Calculated properties

* intermetallic PtAlNi in P3m1: DFT-PBEsol ΔE$_{f}$ -0.38 eV atom⁻¹
* platinum cobalt nickel silicide (PtCo$_{2}$Ni$_{2}$Si$_{10}$) in R3m: revTPSS (remark: doubtful: it includes the strain energy of another functional's geometry) ΔE$_{f}$ -0.49 eV atom⁻¹
* Cu2ZnSnS4 in P-42m: PET-OMAD-S (machine-learned potential) ΔE$_{f}$ -0.49 eV atom⁻¹; vs lab value: Cu2ZnSnS4 (I-4): formation enthalpy -468 kJ/mol (at 298 K, by reaction calorimetry from simple sulphides)
* ordered Hf$_{0.6}$Zr$_{0.4}$Se$_{1.4}$Te$_{0.6}$ in P3m1: r2SCAN+D3(BJ) ΔE$_{f}$ -1.39 eV atom⁻¹
* Y2Ga2Ti2N in I4/mmm: PET-MAD-S 1.6 (machine-learned potential) ΔE$_{f}$ 0.04 eV atom⁻¹
* CuRuBr6 in C2/m: PET-OMat-S (machine-learned potential) (remark: doubtful: it includes the strain energy of another functional's geometry) ΔE$_{f}$ -0.39 eV atom⁻¹
* platinum gold oxide (PtAuO$_{2}$) in P2/m: SevenNet-l3i5 (machine-learned potential) ΔE$_{f}$ -0.19 eV atom⁻¹
* La2Pd2Cu in C2/m: DFT-HSE06 ΔE$_{f}$ -0.75 eV atom⁻¹
* AgNCO in P$\bar{1}$: r2SCAN+D3(BJ) ΔE$_{f}$ 0.36 eV atom⁻¹
* thulium lead boride (Tm$_{3}$PbB) in Pm$\bar{3}$m: DFT-PBEsol ΔE$_{f}$ -0.28 eV atom⁻¹
* MgCd$_{5}$S$_{4}$Te$_{2}$ in P3m1: AM05 ΔE$_{f}$ -0.57 eV atom⁻¹
* copper molybdenum oxide (CuMoO$_{4}$) in P2/c: DFT-r2SCAN ΔE$_{f}$ -1.67 eV atom⁻¹; vs lab value: CuMoO4 (P-1): formation enthalpy -225 kcal/mol (298 K)
* intermetallic Ba$_{4}$In in I4/m: DFT-r2SCAN ΔE$_{f}$ -0.26 eV atom⁻¹
* C15 PuRu$_{2}$: PET-OMat-S (machine-learned potential) ΔE$_{f}$ -0.17 eV atom⁻¹
* titanium molybdenum tantalum selenide (TiMoTaSe$_{6}$) in P3m1: PET-OMat-S (machine-learned potential) (remark: doubtful: it includes the strain energy of another functional's geometry) ΔE$_{f}$ -0.76 eV atom⁻¹
* Ga2PAs in P4/mmm: RPA@r2SCAN ΔE$_{f}$ -0.01 eV atom⁻¹